[PET-MAD-S 1.6 (machine-learned potential)] Pt3AgIn2 (P4/mmm): average volume per atom = 17.1 Å³/atom
[r2SCAN meta-GGA] BiPd8Sn2 (C2/m): shortest bond length from Sn to its first coordination sphere = 2.666 angstrom, distance from Sn to its farthest first-shell neighbor = 2.760 angstrom
[r2SCAN meta-GGA] chalcopyrite copper aluminum diselenide, +1.5% (100) biaxial strain: hole effective mass mh* harmonically averaged over directions = 0.493 m_0, strain energy Es = 2.553 meV per atom, ⟨σ∥⟩ (tension positive) = 1.289 GPa
[DFT (PBEsol)] Co4Fe5Ni (P4/m), strained +1.5% in shear between [100] and [001]: net magnetic moment μ = 2.11 μB/atom [expt.: unstrained Co4Fe5Ni (alloy, Im-3m): saturation moment per atom 2.126 μB (300 K, VSM saturation at room temperature)]